Simulation summary

Au1 Pd1 (R-3m, No. 166) ((10-10) biaxial strain, ε = +1.5%) was studied in PET-MAD-S 1.6 (machine-learned potential), where its mean atomic volume equals 16.5 Å3/atom.
Co1 Si1 V1 (F-43m, No. 216) was studied in GGA-PBE, where its mean atomic volume equals 13.3 Å3/atom. In the lab, Co1 Si1 V1 (Pnma) shows a volume of 12.23 Å³/atom (293 K, diffraction).
Within GGA-PBE, Nb8AsP7 (C2) (+1.5% uniaxial strain along [100]) is found to have a mean atomic volume of 16.3 Å3/atom.
Within MACE-MPA-0 (machine-learned potential), HfRu2IrO8 (C2/m) (+2.4% uniaxial strain along [100]) is found to have a mean atomic volume of 11.5 Å3/atom.
C1 Ge1 Sn1 V1 (P3m1, No. 156) was studied in LDA, where its mean atomic volume equals 16.7 Å3/atom.
Within revPBE, indium metal (Cmce, No. 64) is found to have a mean atomic volume of 31.2 Å3/atom. When In (I4/mmm) is measured, the volume is 26.02 Å³/atom (diffraction).
olivine dimagnesium silicate was studied in PET-OMat-S (machine-learned potential), where its mean atomic volume equals 10.7 Å3/atom. When it is measured, the volume is 10.34 Å³/atom (diffraction).
Within MACE-MPA-0 (machine-learned potential), hafnium zirconate (R-3m, No. 166) is found to have a mean atomic volume of 11.2 Å3/atom.
Within MACE-MPA-0+D3(BJ) (machine-learned potential), KBiHf2O6 (Amm2) is found to have a mean atomic volume of 14.2 Å3/atom.
Bi2 Zn3 (Pn-3m, No. 224) was studied in LDA, where its mean atomic volume equals 26.1 Å3/atom.
Within PET-MAD-S 1.6 (machine-learned potential), Al3NPSb (Cm) (+1.5% uniaxial strain along [100]) is found to have a mean atomic volume of 18.6 Å3/atom.
Ge15 Si1 (Pm, No. 6) (external pressure of 2 GPa) was studied in PET-MAD-S 1.6 (machine-learned potential), where its mean atomic volume equals 22.1 Å3/atom.
Within r²SCAN, N5 Sc4 Y1 (I4/m, No. 87) ((110) biaxial strain, ε = +1%) is found to have a mean atomic volume of 12.3 Å3/atom.
Within SevenNet-0+D3(BJ) (machine-learned potential), LiBaF3 (Pm-3m) is found to have a mean atomic volume of 13.0 Å3/atom.
Within SevenNet-0 (machine-learned potential), Bi1 Ca3 O8 P1 (R3m, No. 160) is found to have a mean atomic volume of 14.3 Å3/atom.
Within r²SCAN, Br2 Cu1 F1 V1 (P2/m, No. 10) (external pressure of 5 GPa) is found to have a mean atomic volume of 18.7 Å3/atom.
Within PBE+U, As1 Cd2 O6 V1 (Cmc2₁, No. 36) is found to have a mean atomic volume of 13.4 Å3/atom.
rock-salt TiN (Fm-3m) was studied in GGA-PBE, where its mean atomic volume equals 9.7 Å3/atom. Experiment gives TiN (Fm-3m) a volume of 9.51 Å³/atom (diffraction).
Within PBE+D3(BJ), double perovskite Ba₂AgO₆I (external pressure of 12 GPa) is found to have a mean atomic volume of 14.0 Å3/atom.
Within GGA-PBE, Mn3AlC (Pm-3m) (at 10 GPa) is found to have a mean atomic volume of 10.5 Å3/atom.
Within bond-order (force field), zinc-blende CdTe (F-43m) (-2.4% uniaxial strain along [111]) is found to have a mean atomic volume of 33.7 Å3/atom. When unstrained CdTe (F-43m) is measured, the volume is 34.01 Å³/atom (diffraction).
Within MACE-MPA-0 (machine-learned potential), Mn1 Ni6 Pt1 (P4/mmm, No. 123) is found to have a mean atomic volume of 11.8 Å3/atom.
N3 Ta1 Zr2 (I4/mmm, No. 139) was studied in GGA-PBEsol, where its mean atomic volume equals 11.3 Å3/atom.
Ge1 N2 Zr1 (P4/mmm, No. 123) was studied in MACE-MPA-0 (machine-learned potential), where its mean atomic volume equals 12.3 Å3/atom.
Within rev-vdW-DF2, nickel monoxide (P4/nmm, No. 129) is found to have a mean atomic volume of 10.4 Å3/atom. Experiment gives NiO (Fm-3m) a volume of 9.11 Å³/atom (diffraction).
O2 Pb1 S1 Sn1 (P4/mmm, No. 123) (external pressure of 3 GPa) was studied in PET-OMat-S (machine-learned potential), where its mean atomic volume equals 17.1 Å3/atom.
Pd1 Si2 Ti1 (Pmc2₁, No. 26) was studied in SevenNet-l3i5 (machine-learned potential) (remark: doubtful: it relaxed to a cell whose proportions differ from the given one's by over 8%), where its mean atomic volume equals 15.0 Å3/atom.
Ag (Im-3m) was studied in GGA-PBEsol, where its mean atomic volume equals 16.8 Å3/atom. Experiment gives Ag (Fm-3m) a volume of 17.05 Å³/atom (293 K, diffraction).
Within GGA-PBEsol, cubic tungstic oxide (uniaxially strained by -2% along [110]) is found to have a mean atomic volume of 13.6 Å3/atom. When unstrained WO3 (P21/c) is measured, the volume is 13.24 Å³/atom (diffraction).
Within PET-OMat-S (machine-learned potential), AlBN2 (R3m) (at 2.5 GPa) is found to have a mean atomic volume of 8.3 Å3/atom.
Within MACE-MPA-0 (machine-learned potential), Ge1 O8 Si1 Sn2 (Imm2, No. 44) is found to have a mean atomic volume of 10.7 Å3/atom.
Within EAM (force field), Co2AgCu (P-6m2) is found to have a mean atomic volume of 13.0 Å3/atom.